Formula	Symmetry	System	Theory	Result	measured
orthorhombic AlAs₂Na₃	No. 72	-	derived from diffusion Monte Carlo on cohesion (with LDA's fixed nodes) and from the RPA on formation and cohesion (on r2SCAN's orbitals)	cohesive energy missed by the RPA 0.10 eV per atom	-
C15 LaOs2	Fd-3m	-	revTPSS	average volume per atom 18.8 Å³ per atom	volume 19.29 Å³/atom (diffraction)
Hf2Ga	I4/mcm	(211) surface	r2SCAN	E_vac − EF 4.21 eV	-
tetragonal B₄Ca	No. 127	-	r2SCAN	E_form -0.47 eV per atom	-
cubic NiPbZr	No. 216	-	r2SCAN	structural energy difference, ZrBeSi prototype minus this structure 270 meV/atom	-
A-site-ordered perovskite Cu₃Fe₄LaO₁₂	-	-	r2SCAN+U	E_form -1.57 eV per atom	-
calcite-type BInO₃	-	-	r2SCAN+rVV10	density 5.54 g/cm3; energy relative to competing phases -93 meV/atom; energy of cohesion 5.84 eV per atom	-
orthorhombic Br₃F₃N₃P₃	No. 36	-	derived from diffusion Monte Carlo on cohesion (with LDA's fixed nodes) and from the RPA on formation and cohesion (on r2SCAN's orbitals)	cohesive energy missed by the RPA 0.20 eV per atom	-
wurtzite LaN	No. 186	-	the RPA on a second structure type (on r2SCAN's orbitals)	relative energy of the rocksalt phase in the random-phase approximation -58 meV/atom	-
rhombohedral C₂TaU	No. 166	-	r2SCAN	bulk modulus K 224 GPa	-
triclinic B₄K₂O₇	No. 2	-	HSE06	calculated E_gap 6.64 eV	-
L12 AlNi₃	-	-	r2SCAN	bulk modulus K 203 GPa	bulk modulus 165 GPa (powder, energy-dispersive XRD in diamond anvil cell)
V5O9	P1	-	r2SCAN+U	E_form -2.50 eV per atom	V5O9 (P-1): formation enthalpy -3393 kJ/mol (powder, 298.15 K, combustion calorimetry)
cubic Hf₃Li₅Se₈	No. 212	-	r2SCAN+rVV10	magnetic moment 0.00 μB per atom	-
tetragonal Mn₂PbRh	No. 119	-	PBEsol	modulus of rigidity 47 GPa; Young's modulus 125 GPa	-
rhombohedral CN₂OSr₂	No. 166	-	r2SCAN	density 3.79 g/cm3; energy relative to competing phases 27 meV/atom; energy of cohesion 5.56 eV per atom	-